Calculated properties

r²SCAN+rVV10 predicts that orthorhombic RhGaSb2 in No. 64 (non-spin-polarized) has an atomic volume of 20 Å³ per atom.

r²SCAN+U predicts that monoclinic Co2O(PO4) in No. 15 has an atomic volume of 11 Å³ per atom.

r2SCAN predicts that triclinic RuCu3Si3 in No. 1 has an atomic volume of 13 Å³ per atom.

r2SCAN predicts that monoclinic La2Y2MnFe3O12 in No. 14 has an atomic volume of 12 Å³ per atom.

r2SCAN gives Co3NiAlSi3 in P1 an atomic volume of 11 Å³ per atom.

r²SCAN+rVV10 gives orthorhombic MnNi2Bi in No. 53 an atomic volume of 18 Å³ per atom.

r²SCAN+rVV10 predicts that triclinic AgCuPO4 in No. 2 has an atomic volume of 12 Å³ per atom. When AgCuPO4 (P21/c) is measured, the volume is 11.65 Å³/atom (293 K, diffraction).

r2SCAN gives rhombohedral Sc3GaO4 in No. 148 an atomic volume of 13 Å³ per atom.

r2SCAN gives 1T-Sc2CCl2 an atomic volume of 19 Å³ per atom.

r2SCAN gives orthorhombic Sr2Mg3S5 in No. 31 an atomic volume of 25 Å³ per atom.

optB86b-vdW gives rhombohedral Cu3RuS8 in No. 148 an atomic volume of 16 Å³ per atom.

r2SCAN predicts that monoclinic LiAl(SeO4)2 in No. 12 has an atomic volume of 12 Å³ per atom.